According to PET-OMat-S (machine-learned potential), the Hf-Zr-Re compound HfZrRe$_4$ (F$\bar{4}$3m) has a shear modulus (Hill average) of 36.24 GPa, a Young's modulus (Hill average) of 103.5 GPa, an elastic constant C11 of 268.4 GPa, an elastic constant C12 of 228.1 GPa, an elastic constant C44 of 53.60 GPa and a Poisson's ratio (Hill average) of 0.429.
At the DFT-PBEsol level, the Pd-Cd-Cu compound Pd$_2$Cd$_5$Cu (Cmmm) (constrained to the Pd$_2$Cd$_5$Au lattice) shows a calculated band gap of 0.00 eV.
At the LDA (VWN) level, LaTeCl (P6$_3$mc) shows a hole mass (harmonic mean over directions) of 1.462 m_e.
At the AM05 level, InYSbAsO$_8$ (I$\bar{4}$m2) shows a mean electron effective mass of 0.30 electron masses.
According to GAM, Zn2STe (P3m1) has a lowest optical phonon at the zone centre (negative if imaginary) of 34.67 cm⁻¹.
According to DFT-r2SCAN, Mg2Cd2Hg2Te3S3 (C2) has a transverse speed of sound in a polycrystal of 1.678 km/s and an elastic Debye temperature of 182.2 K.
At the DFT-r2SCAN level, HfZrO$_4$ (hafnium zirconium oxide) (I$\bar{4}$m2) shows a lowest optical phonon at the zone centre (negative if imaginary) of 133.1 cm⁻¹, a mean lattice thermal conductivity at 300 K of 15.62 W/(m K), a lattice thermal conductivity across the c axis at 300 K of 19.42 W/(m K), a lattice thermal conductivity along the c axis at 300 K of 8.027 W/(m K) and a mean lattice thermal conductivity at 300 K with a single isotope of each element of 15.75 W/(m K).
According to DFT-HSE06, AuGeAs (R3m) (constrained to the AuSiAs lattice) has a calculated smallest direct gap of 2.006 eV.
At the MACE-MPA-0 (machine-learned potential) level, the Ti-Cu-Al compound TiCuAl$_4$ (P4/mmm) shows a volume of 17.9 Å³ per atom.
At the PET-OMat-S (machine-learned potential) level, Si$_2$GeSn (Fmm2) (+1.5% [001] uniaxial strain) shows an energy relative to the unstrained cell of 1.219 meV/atom and a uniaxial stress, positive in tension of 1.147 GPa.
According to DFT-r2SCAN, Au2Zn (Cmc21) (on the lattice of Au2Al) has a mean distance to the nearest neighbour of 2.684 Å and a mean distance from the Zn site to its 11 nearest neighbours of 2.843 Å.
According to BLYP, Au$_2$SrBa$_4$S$_7$O (Cm) (+3% biaxial strain parallel to (100)) has a calculated band gap of 0.39 eV.
According to evGW0@r2SCAN, Ga$_2$InBN$_4$ (R3m) has a calculated band gap of 2.02 eV.
According to HISS, MnZnSn$_2$O$_6$ (manganese zinc tin oxide) (R3) has a volume of 11.5 Å³ per atom.
At the DFT (LDA) level, Sc$_2$SbSe (P4/mmm) shows a formation energy of -1.39 eV per atom.
At the DFT-PBEsol level, the K-In compound KIn$_4$ (I4/mmm) shows a lowest optical phonon at the zone centre (negative if imaginary) of 37.85 cm⁻¹, a resistivity from phonons at 300 K (in the basal plane) of 14.72 μΩ cm, a resistivity from phonons at 300 K (along c) of 46.86 μΩ cm, an electron-phonon coupling constant λ of 0.368 and an electrons' mean free path at 300 K of 12.08 nm.
At the optB88-vdW level, Ag10InSn (C2/m) shows a density of states within about 0.4 eV of the Fermi level of 0.277 states/eV per atom.
According to DFT-HSE06, AgAlS$_2$ (silver aluminum sulfide) (P3m1) (+1% biaxial strain in (10$\bar{1}$0), no Poisson relaxation) has a calculated smallest direct gap of 2.785 eV, an energy relative to the unstrained cell of 2.260 meV/atom and a mean in-plane stress, positive in tension of 1.931 GPa. When unstrained AgAlS2 (I-42d) is measured, the band gap is 3.13 eV (single crystal, room-temperature gap).
According to DFT-PBEsol, ScC$_2$ (scandium carbide) (P6/mmm) has a density of states within about 0.2 eV of the Fermi level of 0.338 states/eV per atom and a mean Fermi velocity of 6.504 10⁵ m/s.
According to DFT-r2SCAN, the Rh-Pt compound RhPt$_2$ (Immm) has a lowest optical phonon at the zone centre (negative if imaginary) of 107.5 cm⁻¹.
According to DFT-HSE06, YCu5Sb (P4/mmm) (on the lattice of YPd5Sb) has a calculated band gap of 0.00 eV.
At the DFT (LDA) level, AgMnInTe$_3$ (silver manganese indium telluride) (P1) shows a largest spin moment on one atom of 3.869 μB.
At the optB86b-vdW level, the Ir-Rh-Zn-Ga compound IrRhZnGa (F$\bar{4}$3m) (+1.5% biaxial strain parallel to (110)) shows a calculated band gap of 0.00 eV.
According to DFT-PBEsol, Lu6As2PSb3 (C2/m) has a formation energy of -1.24 eV per atom.